{"compound": "hexagonal cadmium telluride", "system": "(11-20) surface plane, thickness t = 9.2 Å", "method": "DFT-r2SCAN", "calculated band gap [eV]": 2.07, "experiment": "CdTe (P63mc): band gap 1.47 eV (film, UV-Vis absorption)"}
{"compound": "TiMoSe4", "space_group": "P-6m2", "system": "Bi substitutional on Mo (Bi_Mo), on 1 of 4 sublattice sites", "method": "DFT (LDA)", "remark": "doubtful: it includes the strain energy of another functional's geometry", "substitution energy [eV]": 4.41}
{"compound": "AlNbO4", "space_group": "Pbcn", "system": "(010) surface, 16.9 Å film", "method": "DFT-HSE06", "electron affinity [eV]": 3.73}
{"compound": "CsCl-type cesium bromide", "space_group": "Pm-3m", "system": "(110) surface plane, thickness t = 9.0 Å", "method": "PBE+D3(BJ)", "electron affinity [eV]": 1.09}
{"compound": "Ga2AlAs2Sb", "space_group": "Cm", "system": "(010) surface, 4.2 Å film", "method": "DFT-PBE", "ionization potential [eV]": 5.21}
{"compound": "TiW2", "space_group": "P-3m1", "method": "DFT (LDA)", "remark": "doubtful: it includes the strain energy of another functional's geometry", "formation energy [eV/atom]": -0.10}
{"compound": "Ti3CN2", "space_group": "P-3m1", "system": "neutral Ti vacancy (V_Ti) (next to 6 N), 24-atom host supercell, chemical potentials taken from the elemental phases", "method": "DFT-PBEsol", "formation energy [eV]": 4.46}
{"compound": "MnNiF4", "space_group": "Cmmm", "system": "neutral Mn vacancy, 24-atom cell, from the pure elements", "method": "revPBE", "remark": "doubtful: it includes the strain energy of another functional's geometry", "formation energy [eV]": 3.46}
{"compound": "RuCo2", "space_group": "P-3m1", "method": "vdW-DF-C09", "density of states within about 0.2 eV of the Fermi level [states/eV per atom]": 1.526, "mean Fermi velocity [10⁵ m/s]": 3.133, "spin polarisation near the Fermi level [%]": -23.57, "largest spin moment on one atom [μB]": 1.374}
{"compound": "TiMoS3Se", "space_group": "P3m1", "system": "Cl substituting for S (site 3 of 3), 1 in 12", "method": "PET-OMAD-S (machine-learned potential)", "remark": "doubtful: it includes the strain energy of another functional's geometry", "substitution energy [eV]": -0.88}
{"compound": "ordered Hf0.5Zr0.5SiO4", "space_group": "I-4", "system": "neutral Si vacancy (V_Si) (site 1 of 2), 24-atom host supercell, chemical potentials taken from the elemental phases", "method": "DFT-PBEsol", "remark": "doubtful: it includes the strain energy of another functional's geometry", "formation energy [eV]": 14.00}
{"compound": "ordered ScGe2In0.5Ga0.5Te5", "space_group": "P3m1", "method": "rVV10", "remark": "doubtful: the cell and its end members may not have kept one structure", "energy of mixing from ScGe2InTe5 and ScGe2GaTe5 in the P3m1 structure [meV/atom]": 1.856}
{"compound": "HfAl", "space_group": "P-6m2", "system": "(11-20) surface plane, thickness t = 7.7 Å", "method": "DFT-PBEsol", "calculated band gap [eV]": 0.00}
{"compound": "PdSeS", "space_group": "Pca2_1", "system": "neutral Pd self-interstitial (Pd_i), 24-atom simulation cell", "method": "DFT-PBEsol", "largest shift of a host atom [Å]": 0.599}
{"compound": "BaSrHfPbO6", "space_group": "Pmmm", "method": "HSE06@PBE", "calculated band gap [eV]": 3.30}
{"compound": "Hf3Zr2N5", "space_group": "C2/m", "system": "C substituting for N (next to 6 Hf), 1 in 15", "method": "revPBE", "remark": "doubtful: it includes the strain energy of another functional's geometry", "substitution energy [eV]": 1.02}
{"compound": "SrZn2AsSb", "space_group": "P3m1", "method": "DFT-PBEsol", "volume [Å³/atom]": 24.2}
{"compound": "Pd2Se3S", "space_group": "P21", "system": "Bi substituting for Se (site 3 of 3), 16.7% Bi", "method": "DFT-r2SCAN", "density of states within about 0.4 eV of the Fermi level [states/eV per atom]": 0.421}
{"compound": "alpha-quartz germanium dioxide", "space_group": "P3_221", "system": "(0001) surface plane, thickness t = 9.6 Å", "method": "DFT-r2SCAN", "remark": "doubtful: it includes the strain energy of another functional's geometry", "surface energy [J/m2]": 0.62}
{"compound": "hexagonal close-packed rhodium", "system": "(0001) surface plane, thickness t = 6.5 Å", "method": "DFT-PBEsol", "surface energy [J/m2]": 2.38}
{"compound": "Mg2PtSi", "system": "(10-10)-cut slab, ~7 Å thick, indexed on the ordered crystal's axes, outermost Mg replaced by Ag", "method": "DFT-PBEsol", "density of states within about 0.2 eV of the Fermi level [states/eV per atom]": 0.475}
{"compound": "β-cristobalite silica", "space_group": "I-42d", "system": "(110) surface plane, thickness t = 7.1 Å", "method": "DFT-PBEsol", "mean distance to the nearest neighbour [Å]": 1.584, "distance between the film's outermost nuclei [Å]": 6.270, "shortest distance between two atoms [Å]": 1.520}
{"compound": "KCuBi2O6", "space_group": "R32", "method": "DFT-r2SCAN", "largest spin moment on one atom [μB]": 0.247}
{"compound": "TaWMoP3", "space_group": "Amm2", "method": "PET-OMat-S (machine-learned potential)", "bulk modulus [GPa]": 209}
{"compound": "ordered In0.5Al0.5P0.5As0.5", "space_group": "P3m1", "system": "(11-20) surface plane, thickness t = 6.1 Å", "method": "DFT-PBEsol", "ionization potential [eV]": 5.49}
{"compound": "Ti3WSi8", "space_group": "C2", "system": "neutral Ti vacancy (site 2 of 2), 36-atom cell, from the pure elements", "method": "DFT-PBEsol", "formation energy [eV]": 2.05}
{"compound": "ilmenite magnesium metastannate", "system": "Cu substitutional on Mg (Cu_Mg), on 1 of 8 sublattice sites", "method": "DFT-r2SCAN", "substitution energy [eV]": 5.45}
{"compound": "YNb2V4Sn6", "space_group": "C222", "method": "DFT-PBEsol", "volume [Å³/atom]": 19.2}
{"compound": "In2GaP2Sb", "space_group": "P3m1", "system": "neutral P vacancy (V_P) (next to 1 Ga and 3 In), 24-atom host supercell, chemical potentials taken from the elemental phases", "method": "DFT-PBEsol", "formation energy [eV]": 2.02}
{"compound": "Ga3PSb2", "space_group": "Imm2", "system": "(100) surface plane, thickness t = 4.2 Å", "method": "DFT-r2SCAN", "ionization potential [eV]": 5.25}
{"compound": "ordered BiSbSe0.5Te0.5S2", "system": "nanosheet", "method": "PET-OMAD-S (machine-learned potential)", "highest zone-centre vibration of the computed cell [cm⁻¹]": 262.7, "energy of mixing from Bi2Sb2SeTe5 and Bi2Sb2SeS5 as such sheets [meV/atom]": -6.723}
{"compound": "MgScGaO4", "space_group": "R3m", "system": "(11-20) surface, 4.9 Å film", "method": "DFT-PBEsol", "ionization potential [eV]": 5.62}